Simulation summary

In the lab, SrS (NaCl type, Fm-3m) at ambient pressure shows a smallest direct gap of 4.83 eV (single crystal, 2 K, direct gap at X point). At the DFT-HSE06 level, rock-salt strontium sulphide (at 2 GPa) shows a theoretical minimum direct band gap of 3.851 eV. Experiment gives MgZnO2 (alloy, P63mc) a band gap of 4.5 eV (film). At the DFT-HSE06 level, MgZnO2 (P4/mmm) (+2.4% biaxial strain in the (110) plane) shows a theoretical minimum direct band gap of 4.340 eV.